First-principles data

Dy-Al compound DyAl (Pm-3m), (110) facet, 10.1 Å thick layer by PBEsol (remark: doubtful: the run may have ended in a false, metastable or unconverged electronic or spin state) → net magnetization 2.39 Bohr magnetons per atom
calcium iron nickel arsenide (CaFeNiAs2) (I-4m2) by r2SCAN (remark: not the ground state) → net magnetization 0.50 Bohr magnetons per atom [measured: CaFeNiAs2 (alloy, I4/mmm): saturation moment per atom 0.04 μB (1.8 K, SQUID magnetization isotherm)]